GaAlS2 [P-6m2] | vdW-DF2 | hole effective mass mh* harmonically averaged over directions 0.507 m_0
Cd2SSe [No. 115], +3% (110) biaxial strain | DFT (r2SCAN) | a 4.220 Å | c lattice constant 6.187 Å | ρ_calc 5.078 g/cm^3 | mean NN distance 2.596 Å | shortest Cd–neighbor distance in the first coordination shell 2.575 Å | longest center-to-vertex distance in the Cd coordination polyhedron 2.658 Å
CuPN2 [I-42d], -2.4% biaxial strain in the (110) plane | r2SCAN+D3(BJ) | volume 9.2 Å³ per atom
Ag2ZnSiS4 [Pc], -3% uniaxial strain along [001] | DFT-PBEsol | strain-induced change in total energy 3.173 meV per atom | uniaxial stress σ (positive in tension) -1.608 GPa
HfZrTiTe3S3 [No. 1] | DFT (LDA) (remark: doubtful: it includes the strain energy of another functional's geometry) | HfZrTiS6–HfZrTiTe6 mixing energy (P312 endmembers as reference) 14.86 meV per atom
NaBiZr2O6 [No. 44] | MACE-MPA-0 (machine-learned potential) (remark: without LO-TO splitting) | highest phonon wavenumber at q = 0 (without LO–TO splitting) 737 cm⁻¹
Cu2Se [No. 224] | DFT-PBEsol | volume 22.7 Å³ per atom [experiment: Cu2Se (F-43m): volume 16.60 Å³/atom (diffraction)]
BaAg4La [No. 216] | DFT (r2SCAN) | ρ_calc 7.989 g/cm^3 | mean NN distance 3.126 Å | a 8.379 Å | average Ag-site bond length (6 nearest neighbors) 2.963 Å
Ta2CrCo [No. 225] | DFT (LDA) | frequency of the lowest Γ-point optical mode (negative values denote imaginary frequencies) 162.1 cm⁻¹
LaBiO2S [No. 107] | DFT (r2SCAN) (remark: doubtful: two programs disagree under PBEsol) | average high-frequency dielectric constant 6.832 | direction-averaged n(0) 2.614 | optical birefringence (extraordinary minus ordinary) -0.120
TiZr2Zn3 [P4/mmm] | DFT-PBEsol | C33 154.5 GPa | C44 86.34 GPa | VRH Poisson's ratio 0.310 | polycrystalline P-wave velocity 5.215 km/s | polycrystalline transverse sound velocity 2.736 km/s | Debye temperature from elastic constants 355.4 K
WInO4 [No. 12] | hybrid DFT (HSE06) | theoretical band gap 1.84 eV